DFT results

We ran r2SCAN with independent particles and HSE06's gap on zincblende copper(I) bromide (on the r2SCAN structure) and found that its ion-clamped dielectric constant is 4.46. Experiment gives it an electronic permittivity of 4.4.
We ran HSE06 on tetragonal bismuth oxyselenide in I4/mmm and found that its ion-clamped dielectric constant is 10.4. Experimentally, it has an electronic permittivity of 13.3 (single crystal, in the basal plane, infrared reflectivity fit).
When zinc-blende GaP in F-43m is calculated with r2SCAN, the ion-clamped dielectric constant is 9.36. In the lab, it shows an electronic permittivity of 9.1 (optical dielectric constant).
When SmScO3 in Pnma is calculated with r2SCAN0, the ion-clamped dielectric constant is 3.99.
We ran r2SCAN on cubic barium zirconate in Pm-3m and found that its ion-clamped dielectric constant is 4.47. Measurements on it find an electronic permittivity of 4.
We ran r2SCAN0 on euclase (BeAlSiO4(OH)) and found that its ion-clamped dielectric constant is 2.62.
When CdCl2-type nickel chloride is calculated with HSEsol, the ion-clamped dielectric constant is 3.40.
When cubic double perovskite Ba2YbTaO6 is calculated with PBE0, the ion-clamped dielectric constant is 4.09.
We ran revPBE+D3 on galena (PbS) in Fm-3m and found that its ion-clamped dielectric constant is 16.6. Experimentally, it has an electronic permittivity of 18.5 (298 K).
When cubic barium stannate is calculated with PBE0, the ion-clamped dielectric constant is 4.07. In the lab, BaSnO3 (Pm-3m) shows an electronic permittivity of 3.39 (single crystal, 298 K, melt-grown, ellipsometry).
We ran BLYP on Ca2MgSi2O7 in P-421m and found that its ion-clamped dielectric constant is 2.83.
We ran LDA on monoclinic lanthanum dititanate in P21 and found that its ion-clamped dielectric constant is 5.79.
We ran r2SCAN+D3 on eulytine-type bismuth germanate and found that its ion-clamped dielectric constant is 4.24. As measured, it has an electronic permittivity of 4.335 (cubic eulytite, single crystal, 300 K, IR reflectivity).
When tetragonal barium tungstate (on the r2SCAN+D4 structure) is calculated with r2SCAN, the ion-clamped dielectric constant is 3.29.
When T′-neodymium cuprate (on the r2SCAN structure) is calculated with r2SCAN with independent particles and HSE06's gap, the ion-clamped dielectric constant is 5.07.
When indium arsenide is calculated with HSEsol, the ion-clamped dielectric constant is 12.1. Experimentally, it has an electronic permittivity of 11.7.
When columbite calcium metaniobate (on the r2SCAN structure) is calculated with r2SCAN with independent particles and HSE06's gap, the ion-clamped dielectric constant is 4.39.
When celestine (strontium sulfate) in Pnma is calculated with PBE0, the ion-clamped dielectric constant is 2.58.
When NaCl-type strontium selenide is calculated with RPBE, the ion-clamped dielectric constant is 4.98. As measured, SrSe (Fm-3m) has an electronic permittivity of 4.24.
When chalcostibite copper antimony disulfide is calculated with PBEsol, the ion-clamped dielectric constant is 15.5.
We ran HSE06 on cubic magnesium stannide and found that its ion-clamped dielectric constant is 15.7. Measurements on Mg2Sn (Fm-3m) find an electronic permittivity of 16.4 (near-infrared refractive index).
We ran revPBE+D3 on tetragonal barium peroxide and found that its ion-clamped dielectric constant is 3.52.
When orthorhombic antimony selenide is calculated with LDA, the ion-clamped dielectric constant is 23.7. When Sb2Se3 (Pnma) is measured, the electronic permittivity is 13.7 (in the basal plane).
We ran HSE06 on orthorhombic calcium gallate in Pna21 and found that its ion-clamped dielectric constant is 3.11.
When Bi2Mo2O9 in P21/c is calculated with PBEsol, the ion-clamped dielectric constant is 5.52.
We ran r2SCAN with independent particles and HSE06's gap on monoclinic calcium metavanadate in C2/m (on the r2SCAN structure) and found that its ion-clamped dielectric constant is 3.96.
When B2 cesium bromide is calculated with r2SCAN+D3, the ion-clamped dielectric constant is 2.91. Measurements on CsBr (Pm-3m) find an electronic permittivity of 2.78.
We ran B3LYP on perovskite potassium magnesium fluoride and found that its ion-clamped dielectric constant is 1.98. Measurements on it find an electronic permittivity of 2.04 (cubic perovskite).
When zinc-blende ZnS in F-43m is calculated with revPBE, the ion-clamped dielectric constant is 5.84. Experimentally, it has an electronic permittivity of 5.1 (zinc blende).
We ran revPBE+D3 on rocksalt silver chloride in Fm-3m and found that its ion-clamped dielectric constant is 5.04. Experiment gives AgCl (Fm-3m) an electronic permittivity of 4 (table mostly at 300 K).
When monoclinic potassium trimolybdate in C2/c is calculated with PBE+U, the ion-clamped dielectric constant is 3.06.
When MgO in Fm-3m is calculated with PBE, the ion-clamped dielectric constant is 3.24. Experimentally, it has an electronic permittivity of 2.95 (NaCl type, infrared reflectivity oscillator fit).